Q: What does HSE06 give for Na2Hg2S3 in I213?
A: The calculated least direct gap is 2.36 eV.

Q: What does r2SCAN+U give for KMnFeO4 in Pc?
A: The calculated least direct gap is 2.63 eV.

Task: estimate the HSE06 result for Rb2CuAsSe4 in Fddd.
Answer: calculated least direct gap 1.35 eV

Task: estimate the HSE06 result for orthorhombic perovskite zinc metagermanate.
Answer: calculated least direct gap 3.97 eV

Task: estimate the r2SCAN+rVV10 result for Mg3Mn2ZnP4 in P3m1.
Answer: calculated least direct gap 1.14 eV

Task: estimate the HSE06 result for K2H2S3O11 in C2.
Answer: calculated least direct gap 7.42 eV

Q: What does r2SCAN+U give for LuNiO3 in R3?
A: The calculated least direct gap is 0.58 eV.

Task: estimate the PBE result for La4O4SeS in P2/c.
Answer: calculated least direct gap 2.83 eV

Q: What does HSE06 give for K2TcOCl4 in P4/mmm?
A: The calculated least direct gap is 2.19 eV.

Q: What does HSE06 give for AuS2At in C2/m?
A: The calculated least direct gap is 1.11 eV.

Task: estimate the HSE06 result for RbSbBr6 in R-3.
Answer: calculated least direct gap 2.00 eV

Q: What does HSE06 give for Ba2PbTeO6 in C2/m?
A: The calculated least direct gap is 3.96 eV.

Task: estimate the r2SCAN0 result for vaterite calcium carbonate (C2 model).
Answer: calculated least direct gap 8.20 eV, density 2.69 g/cm³ and energy above competing phases 5 meV/atom
Measurements on CaCO3 (hexagonal) find a density of 2.71 g/cm³ (single crystal).

Q: What does HSE06 give for BaNd2ZnS5 in I4/mcm (remark: 4f levels left out)?
A: The calculated least direct gap is 2.07 eV.

Task: estimate the HSE06 result for SrCuO2I in Cmcm.
Answer: calculated least direct gap 0.97 eV and density 4.81 g/cm³

Q: What does HSE06 give for NbI5 (niobium pentaiodide) in P63/mmc?
A: The calculated least direct gap is 1.90 eV.

Q: What does HSE06 give for CsAgCu2Te2 in P-1?
A: The calculated least direct gap is 1.27 eV.

Task: estimate the r²SCAN result for NaAlVO4 in Cmc21.
Answer: calculated least direct gap 1.25 eV

Task: estimate the HSE06 result for monoclinic sodium antimony disulfide in C2/c.
Answer: calculated least direct gap 1.59 eV
As measured, NaSbS2 (alloy, Fm-3m) has a smallest direct gap of 2.0 eV (film, optical absorption).

Q: What does r2SCANh give for Sr2RuH4 in I4/mmm?
A: The calculated least direct gap is 0.76 eV and the density is 4.45 g/cm³.

Task: estimate the HSE06 result for Rb2PdI5 in C2/m.
Answer: calculated least direct gap 0.94 eV

Task: estimate the HSE06 result for Pb2CdO2Cl2 in C2/m.
Answer: calculated least direct gap 3.69 eV, density 6.53 g/cm³ and energy above competing phases -33 meV/atom

Task: estimate the r²SCAN result for NaSbO3 in Fd-3m.
Answer: calculated least direct gap 2.69 eV
Experimentally, NaSbO3 (ilmenite, R-3) has a band gap of 3.6 eV.

Q: What does r2SCAN+U give for NiMnAl2O6 in R3?
A: The calculated least direct gap is 2.74 eV.